DFT results

## chalcopyrite CdGeAs2
HISS results
calculated minimum vertical band gap: 0.775 eV
measured: band gap 0.53 eV

## AlCdSbTe in R3m, in the unit cell of ZnAlSbTe
GW (G0W0 from r2SCAN) results
calculated energy band gap: 2.30 eV

## PtNb7 in P4/mmm
GFN1-xTB (tight binding) results
second-order elastic constant C44: 53.59 GPa
ν_VRH: 0.330
longitudinal wave speed c_L in a polycrystal: 4.146 km/s
isotropic aggregate V_S: 2.089 km/s
θ_D from elastic constants: 264.6 K

## CuTiP2 in P4/nmm
vdW-DF-cx results
formation energy from the elements: -0.67 eV/atom

## InAg6Sb in P-6m2
PET-OMat-S (machine-learned potential) results
bulk modulus: 72 GPa

## Y3CuN in Pm-3m
r2SCAN results
lowest ω_opt(Γ) (< 0 if imaginary): 60.36 cm^-1

## MoYSi in P4/nmm
HSE06 results
remark: without LO-TO splitting
highest-frequency Γ mode without LO–TO splitting: 359 cm^-1

## CdLiRbSe2 in I-4m2
rSCAN results
remark: doubtful: it includes the strain energy of another functional's geometry
formation energy from the elements: -1.20 eV/atom

## ordered In0.5Ga0.5As0.25P0.5Sb0.25 in P2
HSE06 results
calculated minimum vertical band gap: 0.612 eV

## Ta2C in P-31m
r2SCAN results
lattice parameter along the a axis: 5.404 Å
unit-cell parameter c: 4.907 Å
mass density: 15.01 g/cc
average nearest-neighbor distance: 2.178 Å
measured: Ta2C (P-3m1): density 14.9 g/cm³ (X-ray density)

## PtHfSSe3 in P3m1, +3% (0001) biaxial strain
SCAN results
calculated minimum vertical band gap: 1.066 eV

## ordered Ga2.5Al0.5As2Bi in P3m1
CAM-B3LYP+SOC results
remark: doubtful: the cell isn't fully relaxed
calculated energy band gap: 1.15 eV

## MgTeSe4 in P2/c
r2SCAN results
cell volume per atom: 27.3 Å³ per atom

## Ti6CuPd in Pm-3
EAM (force field) results
bulk modulus: 106 GPa

## ordered Mg0.4Zn0.6O in I4/mmm, +3% (001) biaxial strain, out-of-plane dimension fixed
HSE06+BSE results
refractive index at λ = 589 nm from the Bethe–Salpeter equation: 2.075

## RuCu3Al4 in P4/mmm
r2SCAN results
lattice parameter along the a axis: 3.043 Å
unit-cell parameter c: 11.27 Å
mass density: 6.360 g/cc
average nearest-neighbor distance: 2.554 Å